Computed values

Compound	Space group	Case	Functional	Remark	Result	expt.
tetragonal LiBSe2	I-42d	under 4.5 GPa	r²SCAN+D3(BJ)	-	atomic volume 16.3 Å³ per atom	-
cubic Rh2ZnAl	Fm-3m	uniaxial strain ∥ [001]: +2%	LDA	without LO-TO splitting	highest phonon wavenumber at q = 0 (without LO–TO splitting) 309 cm^-1	-
ScAl3N4	Amm2	-	PBEsol	without LO-TO splitting	highest phonon wavenumber at q = 0 (without LO–TO splitting) 719 cm^-1	-
orthorhombic AuAg	Pmma	-	r2SCAN	-	DOS within ~0.4 eV of EF 0.271 states/eV per atom; Drude plasma energy ħω_p averaged over directions 8.144 eV; mean ρ0 × λ over crystal directions 10.27 10⁻¹⁶ Ω m²	Au0.5Ag0.5 (alloy, Fm-3m): plasma energy = 9.02 eV (film, Drude term of a Drude plus two-critical-point model)